Computed values

## hexagonal La2O3 [P-3m1], biaxial ε_∥ = -0.8%, (0001) plane
PBE results
mean atomic volume: 16.7 A^3/atom
observed: unstrained La2O3 (Ia-3): volume 18.62 Å³/atom (diffraction)

## Mg2SnGeO6 [R3]
AM05 results
electron effective mass m*: 0.31 m_e

## Fe2P-type BaCl2
LDA results
directionally averaged hole effective mass (harmonic mean): 1.073 m_e

## C14 HfFe2
PBE results
degree of spin polarisation around E_F: -8.34 %
maximum site-projected spin moment: 1.806 μB

## rhombohedral NbBSi2 [R3m]
PET-OMAD-S (machine-learned potential) results
mean atomic volume: 13.5 A^3/atom

## orthorhombic GaB3N2As2 [Pmm2]
HSEsol results
theoretical E_gap: 0.86 eV

## rhombohedral Co3SeSn2S [R3m]
SevenNet-l3i5 (machine-learned potential) results
arithmetic mean of the Voigt and Reuss shear moduli: 15.03 GPa
polycrystalline Young's modulus (Hill): 42.20 GPa
elastic stiffness coefficient c11: 132.4 GPa
elastic stiffness coefficient c12: 72.61 GPa
elastic stiffness coefficient c13: 54.49 GPa
elastic stiffness coefficient c33: 73.87 GPa

## L12 AuAg3 [Pm-3m], lattice fixed to that of MgAg3
PBE results
avg. NN distance r_NN: 2.942 Å
average of the 12 shortest interatomic distances from the Au site: 2.942 Å